DFT results

When undoped GeO2 (rutile, P42/mnm) is measured, the band gap is 4.68 eV (10 K, optical absorption).
Q: What does HSE06@PBE give for a neutral vacancy on the O sublattice (V_O) in rutile GeO2 (space group P4_2/mnm) (24 atoms/cell)?
A: The calculated maximum gap around the Fermi energy is 2.174 eV and the calculated E_LUMO − E_HOMO is 2.174 eV.

Task: estimate the DFT (PBE) result for Si replacing Bi (Si_Bi) in a sheet of BiSbTe3 (25% Si doping) (remark: doubtful: the moment doesn't fit the electron count, so bands are partly filled on this k-mesh).
Answer: calculated maximum gap around the Fermi energy 0.442 eV and calculated E_LUMO − E_HOMO 0.000 eV

Task: estimate the HSE06@PBE result for a neutral vacancy on the Te sublattice (V_Te) (site 1 of 3) in W3MoSe5Te3 (space group P3m1) (36 atoms/cell).
Answer: calculated maximum gap around the Fermi energy 0.889 eV and calculated E_LUMO − E_HOMO 0.889 eV

Experimentally, Pb0.5Sr0.5TiO3 (alloy) has an optical gap of 3.55 eV (film).
Task: estimate the HSEsol result for strontium lead titanium oxide (SrPbTi2O6) (space group Pmm2).
Answer: calculated maximum gap around the Fermi energy 3.292 eV and calculated E_LUMO − E_HOMO 3.292 eV

Measurements on Mg2GeO4 (spinel, Fd-3m) find an optical gap of 5.1 eV (film, spectroscopic ellipsometry).
Q: What does DFT (PBEsol) give for Mg2GeO4 (space group P-3m1)?
A: The calculated maximum gap around the Fermi energy is 3.281 eV and the calculated E_LUMO − E_HOMO is 3.281 eV.

Q: What does PW91 give for a neutral Cd antisite on the Zn site (Cd_Zn) (site 2 of 2) in magnesium cadmium zinc oxide (Mg2CdZnO4) (space group Cm) (32 atoms/cell)?
A: The calculated maximum gap around the Fermi energy is 1.337 eV and the calculated E_LUMO − E_HOMO is 1.337 eV.

Experimentally, undoped HfO2 (phase not stated) has a band gap of 5.8 eV (approximate value).
Q: What does hybrid DFT (HSE06) give for Sn substituting for Hf in HfO2 (space group P42/nmc) (1 in 8)?
A: The calculated maximum gap around the Fermi energy is 5.856 eV and the calculated E_LUMO − E_HOMO is 5.856 eV.

Task: estimate the hybrid DFT (HSE06) result for Ca replacing Y (Ca_Y) (site 1 of 2) in yttrium tantalum niobium oxide (Y2TaNbO8) (space group C2) (substitution level 1/4).
Answer: calculated maximum gap around the Fermi energy 4.632 eV, calculated E_LUMO − E_HOMO 0.000 eV, total spin magnetic moment of the cell 0.992 μ_B and largest atomic spin magnetic moment 0.174 μ_B

Task: estimate the DFT (PBEsol) result for Al4PAs3 (space group Amm2).
Answer: calculated maximum gap around the Fermi energy 1.185 eV and calculated E_LUMO − E_HOMO 1.185 eV

Task: estimate the DFT (r2SCAN) result for tungsten molybdenum sulfide (WMo3S8) (space group P-6m2).
Answer: calculated maximum gap around the Fermi energy 0.953 eV and calculated E_LUMO − E_HOMO 0.953 eV

Experimentally, undoped HfSiO4 (amorphous) has a band gap of 6.0 eV.
Task: estimate the PBE0@PBE result for a neutral vacancy on the O sublattice (V_O) (next to 2 Si) in HfSiO4 (space group Cmmm) (24 atoms/cell).
Answer: calculated maximum gap around the Fermi energy 3.270 eV and calculated E_LUMO − E_HOMO 1.308 eV

In the lab, Si0.5Ge0.5 (alloy, amorphous) shows an optical gap of 1.43 eV (film, hydrogenated a-Si,Ge:H, about 50 at.% Ge, magnetron sputtered, Tauc plot).
Q: What does DFT (r2SCAN) give for Al substituting for Si in wurtzite SiGe (space group P63mc) (1 in 18)?
A: The calculated maximum gap around the Fermi energy is 0.610 eV and the calculated E_LUMO − E_HOMO is 0.000 eV.

Q: What does HSE06@PBE give for CaCH2O3Cl (space group C2/m)?
A: The calculated maximum gap around the Fermi energy is 5.293 eV and the calculated E_LUMO − E_HOMO is 5.293 eV.

Task: estimate the PBE+D3(BJ) result for a neutral vacancy on the Se sublattice (V_Se) (site 1 of 7) in InGa7Se7S (space group P3m1) (48 atoms/cell).
Answer: calculated maximum gap around the Fermi energy 0.444 eV and calculated E_LUMO − E_HOMO 0.444 eV

Q: What does DFT (PBEsol) give for Li3Cl2Br (space group P3m1)?
A: The calculated maximum gap around the Fermi energy is 4.872 eV and the calculated E_LUMO − E_HOMO is 4.872 eV.

Task: estimate the DFT-LDA result for a neutral Ge antisite on the Si site (Ge_Si) (site 1 of 2) in GeSi3O8 (space group C2) (24 atoms/cell).
Answer: calculated maximum gap around the Fermi energy 4.482 eV and calculated E_LUMO − E_HOMO 4.482 eV

Q: What does DFT-LDA give for a neutral Pb vacancy (site 2 of 2) in Pb2ZrTiO6 (space group P4mm) (30-atom cell)?
A: The calculated maximum gap around the Fermi energy is 1.661 eV and the calculated E_LUMO − E_HOMO is 0.000 eV.

Task: estimate the DFT (PBE) result for Bi replacing S (Bi_S) in SnGe2SSe2 (space group P3m1) (substitution level 1/4) (remark: doubtful: the k-points may have missed a band edge, or a crossing of bands).
Answer: calculated maximum gap around the Fermi energy 0.332 eV

Q: What does hybrid DFT (HSE06) give for a nanosheet of aluminum nitride (AlN)?
A: The calculated maximum gap around the Fermi energy is 4.116 eV and the calculated E_LUMO − E_HOMO is 4.116 eV.

Q: What does PBE0 give for BaPbO3 (space group Imma)?
A: The calculated maximum gap around the Fermi energy is 1.183 eV and the calculated E_LUMO − E_HOMO is 1.183 eV.

Measurements on SiC (P63mc) find a band gap of 2.9 eV (6H, 300 K, indirect).
Q: What does PBE0@PBE give for 6H-SiC (space group P63mc)?
A: The calculated maximum gap around the Fermi energy is 3.584 eV and the calculated E_LUMO − E_HOMO is 3.584 eV.

Task: estimate the DFT (PBEsol) result for vanadium replacing W in strontium tungsten oxide (SrWO4) (space group I4_1/amd) (25% V doping).
Answer: calculated maximum gap around the Fermi energy 3.742 eV and calculated E_LUMO − E_HOMO 0.100 eV

Task: estimate the HSE06@PBE result for a neutral O vacancy (site 2 of 2) in In2GaAlO6 (space group R3) (40-atom cell).
Answer: calculated maximum gap around the Fermi energy 2.294 eV and calculated E_LUMO − E_HOMO 2.294 eV

Q: What does DFT (r2SCAN) give for a neutral O vacancy (2-fold site) in BiVO4 (space group Pbcn) (48-atom cell)?
A: The calculated maximum gap around the Fermi energy is 1.948 eV and the calculated E_LUMO − E_HOMO is 0.400 eV.